compound; space group; system; method; remark; result; observed
InAu2Bi; Pm; -; DFT-PBEsol; -; density of states within about 0.4 eV of the Fermi energy 0.363 states/eV per atom; -
distorted perovskite CaHfS3; -; (100) slab, 13.9 Å thick; HSEsol; -; EA 4.09 eV; -
tetragonal TaNb5Co4Cu2; I4/mmm; -; BEEF-vdW; -; calculated band gap 0.00 eV; -
Zn2AlGa3Se8; R-3m; -; GAM; -; "v_t (polycrystal) 2.060 km s⁻¹; Debye temperature from elastic wave velocities 239.4 K"; -
KYGeS4; P21; neutral S vacancy (site 1 of 4), 28-atom cell; DFT-HSE06; -; "calculated largest gap near E_F 2.962 eV; calculated energy separation between the highest filled and lowest empty states 2.962 eV"; undoped KYGeS4 (P21): band gap = 3.15 eV
trigonal Ba3CaFe2O9; P-3m1; Al substitutional on Fe (Al(Fe)), substitution level 1/4; DFT-HSE06; -; maximum spin magnetic moment on a single atom 2.827 μ_B; -
SnAs; P63/mmc; (10-10) surface, 3.4 Å film; r²SCAN+D3(BJ); doubtful; vacuum work function 4.64 eV; -
monoclinic ZrTiN; C2/m; (010) slab, 7.9 Å thick; r²SCAN+rVV10; -; calculated band gap 0.00 eV; -
FrCuF3; I4/mcm; (100) surface, 9.9 Å film; DFT-r2SCAN; -; "mean nearest-neighbor separation 2.096 Å; distance between the top and bottom atomic planes of the slab 8.894 Å; shortest interatomic contact 1.808 Å"; -
rhombohedral NiRhF6; R-3; O substitutional on F (O(F)), 4.17% O doping; DFT-HSE06; -; maximum spin magnetic moment on a single atom 1.808 μ_B; -
monoclinic HfGeO4; C2/c; Rh substitutional on Ge (Rh(Ge)), substitution level 1/4; DFT-PBEsol; -; "calculated largest gap near E_F 1.278 eV; calculated energy separation between the highest filled and lowest empty states 0.052 eV"; -
monoclinic InGaAsSb; Cm; (010) slab, 6.5 Å thick; DFT (LDA); doubtful: it includes the strain energy of another functional's geometry; surface formation energy 0.61 J m⁻²; -
hexagonal Ru4Rh3; P6_3/m; neutral Rh-site vacancy (V(Rh)), supercell size: 28 atoms; DFT-r2SCAN; -; density of states within about 0.4 eV of the Fermi energy 1.007 states/eV per atom; -
orthorhombic Mg4La4BiSb3O2; Amm2; -; DFT-r2SCAN; -; average distance d_avg from Bi to the 9 nearest atoms 3.199 Å; -
CoRhNi4Si6; I4/mmm; -; DFT-r2SCAN; -; "R(589 nm) 52.93 %; real part of the complex refractive index at 589 nm 2.589; extinction coefficient at 589 nm 3.020; real part of the complex refractive index at 193 nm 3.566; extinction coefficient at 193 nm 2.267"; -
orthorhombic Sc2GaAl2N5; F222; -; DFT-HSE06; -; V/N 12.1 Å^3/atom; -
LaGa6Al; P4/mmm; neutral H interstitial, 32-atom cell, from the pure elements; DFT-PBEsol; -; defect formation enthalpy ΔH_f 0.65 eV; -
tetragonal MgHg4STe4; I-4m2; -; PBEsol+D3; doubtful: it includes the strain energy of another functional's geometry; ΔH_f -0.19 eV/atom; -
rhombohedral Sn2AsTe; R3m; (11-20) slab, 6.1 Å thick; r²SCAN+rVV10; doubtful: it includes the strain energy of another functional's geometry; surface formation energy 0.50 J m⁻²; -
orthorhombic MnFe3PtPd; Pmm2; -; DFT-PBEsol; doubtful; V/N 12.5 Å^3/atom; -
Pt2NiPdAu2Ga2; P4mm; -; OFR2; -; density of states within about 0.4 eV of the Fermi energy 0.330 states/eV per atom; -
rhombohedral Ru3RhCo3; R3m; (11-20) slab, 6.5 Å thick; DFT-PBEsol; -; net magnetization 0.65 μB/atom; -
chalcopyrite AgInS2; I-42d; Rh substituting for In, 1 in 8; DFT-r2SCAN; doubtful: the moment doesn't fit the electron count, so bands are partly filled on this k-mesh; "total spin magnetic moment of the cell 0.815 μ_B; maximum spin magnetic moment on a single atom 0.454 μ_B"; -
cubic Bi2Pd; Pa-3; Pb substitutional on Bi (Pb(Bi)), substitution level 1/16; PET-OMat-S (machine-learned potential); -; substitution energy E_sub 0.12 eV; -